Compound, Symmetry, System, measured, Functional, Result
InN6Sc2Y3, C2/m, "+3.6% strain along the [010] axis, no transverse cell relaxation", -, DFT (PBEsol), "strain energy 15.32 meV/atom; uniaxial stress (+ tensile, − compressive) 9.716 GPa"
zinc-blende ZnS, F-43m, -, volume 19.78 Å³/atom (diffraction), PBEsol+D3(BJ), cell volume per atom 18.7 Å³ per atom
Fe2Ga3Mn, Cmmm, -, -, r2SCAN meta-GGA, net spin moment 0.00 μ_B/atom
titanium trialuminide, Pm-3m, at 12 GPa, -, DFT (PBEsol), cell volume per atom 14.1 Å³ per atom